Calculated properties

DFT-r2SCAN run on Mg3In2Sn4 [No. 12] finished: main component Vzz of the EFG tensor at In = 4.57 ×10²¹ V/m², asymmetry parameter of the electric field gradient at In = 0.64, magnitude of CQ(In) = 85.3 MHz, frequency of the uppermost In NQR line = 13.7 MHz
DFT-r2SCAN run on Li4CuPu3S8 [No. 166] finished: occupation n_3d per Cu atom = 9.7, copper 3d band centre (filled states only, Fermi level at zero) = -1.74 eV, occupation n_6d per Pu atom = 2.3, occupation n_5f per Pu atom = 5.1, plutonium 5f band centre (filled states only, Fermi level at zero) = -1.43 eV, occupation n_3p per S atom = 4.7
DFT-HSE06 run on Ca2CeThN4 [P2/m] finished: computed E_gap = 2.20 eV
DFT-r2SCAN run on RbTlV2O6 [No. 15] finished: ΔE_hull = 20 meV/atom, energy of cohesion = 5.23 eV/atom, crystallographic density Dx = 4.43 g/cm³, heat of formation with spin-orbit effects included = -2.289 eV/atom
DFT-r2SCAN run on NiPt5Cu4 [No. 123] finished: logarithmic derivative of the magnetic moment with respect to volume = 0.19, bulk modulus (K) = 216 GPa
r2SCAN+rVV10 run on Cs3BaCa2I9 [P-3m1] finished: mean Bader basin volume V_Bader of Cs = 46.4 Å^3, mean Bader basin volume V_Bader of Ba = 27.9 Å^3, mean Bader basin volume V_Bader of Ca = 14.1 Å^3, mean Bader basin volume V_Bader of I = 58.4 Å^3
DFT-r2SCAN run on Ca10(PO4)6Se [No. 147] finished: occupation n_3p per P atom = 1.0, occupied P 3p band centre relative to the VBM = -6.00 eV, occupation n_2p per O atom = 5.2, occupied O 2p band centre relative to the VBM = -3.69 eV, occupation n_4p per Se atom = 5.4, occupied Se 4p band centre relative to the VBM = -0.29 eV
r2SCAN+rVV10 run on La2EuGe2S8 [No. 9] finished: average volume per atom = 24.6 Å³/atom
DFT-r2SCAN run on chromium monoboride [No. 62] finished: average volume per atom = 8.4 Å³/atom; vs experimental value: CrB (Cmcm): volume = 8.50 Å³/atom (diffraction)
DFT-r2SCAN run on AcH3F6 [No. 160] finished: energy separation between the two highest valence bands = 0.14 eV
DFT-r2SCAN run on BaYMg6 [No. 187] finished: shear modulus = 10.1 GPa, Young modulus = 27.4 GPa, Poisson's ratio = 0.35, crystallographic density Dx = 2.73 g/cm³, bulk modulus (K) = 30.6 GPa, universal anisotropy index (5G_V/GR + KV/KR − 6) = 2.2
DFT-r2SCAN run on Ba3Cu [No. 123] finished: site-projected magnetic moment of Cu = -0.07 Bohr magnetons